First-principles data

| Formula | Space group | Case | lab value | Functional | Remark | Result |
|---|---|---|---|---|---|---|
| WO3 | Pm-3m | +1.2% uniaxial strain along [111] | - | GGA-PBE | - | energy relative to the unstrained cell 1.121 meV/atom; uniaxial stress, positive in tension 2.288 GPa |
| BiSbTe3 | - | sheet, +0.5% biaxial strain in its plane | - | GGA-PBEsol | - | electron affinity 4.45 eV |
| MnZn4S5 | P3m1 | - | - | GGA-PBE | - | lattice constant a 3.870 Å; lattice constant c 31.77 Å; density 3.841 g/cm³; mean distance to the nearest neighbour 2.367 Å; shortest distance from Mn to its first shell of neighbours 2.407 Å; longest distance from Mn to its first shell of neighbours 2.411 Å |
| MgEuPb | Pnma | - | - | PBE+U | - | formation energy -0.46 eV per atom |
| IrNiGeSi | Pmc2_1 | - | - | r²SCAN | - | longest distance from Ge to its first shell of neighbours 2.790 Å |
| GeSi6C7 | R3m | 4.5 GPa | - | GFN1-xTB (tight binding) | - | density of states within about 0.4 eV of the Fermi level 0.234 states/eV per atom |
| Cd4PTe2Br | Pmm2 | ε_[100] = +0.8%, uniaxial | - | GGA-PBE | - | longest distance from Te to its first shell of neighbours 2.973 Å; mean transverse strain -0.292 % |
| InGa4AlN6 | P3m1 | - | - | PET-OMAD-S (machine-learned potential) | without LO-TO splitting | highest zone-center phonon frequency 752 cm⁻¹ |
| Ag5CuSn2 | Pmm2 | - | - | GGA-PBEsol | - | longest distance from Ag to its first shell of neighbours 3.009 Å |
| Sn2BiTaO6 | Pmm2 | - | - | rVV10 | without LO-TO splitting | highest zone-center phonon frequency 812 cm⁻¹ |
| ordered Mg0.5Zn0.5Al2O4 | F-43m | - | - | MACE-MPA-0+D3(BJ) (machine-learned potential) | - | volume 9.5 Å³ per atom |
| RbCdSb | P4/nmm | biaxial ε∥ = -1.2%, (001) plane | - | PET-OMAD-S+D3(BJ) (machine-learned potential) | without LO-TO splitting | highest zone-center phonon frequency 153 cm⁻¹ |
| TiNi3Si3Ge | Pm | - | - | GGA-PBEsol | - | density of states within about 0.2 eV of the Fermi level 0.582 states/eV per atom |
| NaLiTe | P4/nmm | - | NaLiTe (Pnma): volume 25.07 Å³/atom (diffraction) | PET-OMAD-S (machine-learned potential) | - | volume 24.4 Å³ per atom |
| rock-salt lead(II) telluride | Fm-3m | biaxial ε∥ = +1%, (001) plane | unstrained PbTe (Fm-3m): band gap 0.29 eV (powder, diffuse reflectance) | PBE0 | - | calculated band gap 1.75 eV |
| BaPdNiAs2 | I-4m2 | biaxial ε∥ = -1%, (110) plane | - | vdW-DF | - | calculated band gap 0.00 eV |
| Tl2InCrF6 | Fm-3m | - | - | r²SCAN | - | largest spin moment on one atom 2.900 μB |
| CuTe2Cl | P2_1/c | - | - | HSEsol | - | calculated smallest direct gap 1.318 eV |
| double perovskite strontium magnesium tungstate | I4/m | (001)-plane biaxial strain: +2%, cell clamped out of plane | unstrained Sr2MgWO6 (I4/m): band gap 3.6 eV (powder, diffuse reflectance) | GGA-PBE | - | calculated smallest direct gap 2.987 eV |
| ordered Hf0.5Zr0.5GeO4 | Pmm2 | 8 GPa | - | PBE+D3(BJ) | - | longest distance from Ge to its first shell of neighbours 1.916 Å; change in volume -4.652 % |
| Sr2HfZrO6 | I4/m | -2% biaxial strain in the (110) plane | - | MACE-MPA-0+D3(BJ) (machine-learned potential) | - | volume 13.5 Å³ per atom |
| CaMgF4 | Pmn2_1 | - | - | PET-MAD-S 1.6 (machine-learned potential) | - | formation energy -3.94 eV per atom |
| Sn3Ge8C | Pm | - | - | PET-OMat-S (machine-learned potential) | - | shear modulus (Hill average) 31.64 GPa; Young's modulus (Hill average) 79.32 GPa; Poisson's ratio (Hill average) 0.254; Vickers hardness (empirical estimate) 4.778 GPa; longitudinal speed of sound in a polycrystal 4.224 km/s; transverse speed of sound in a polycrystal 2.427 km/s |
| ordered Si0.75Ge0.25O2 | C2 | - | - | PBE0@PBE | - | calculated band gap 7.52 eV |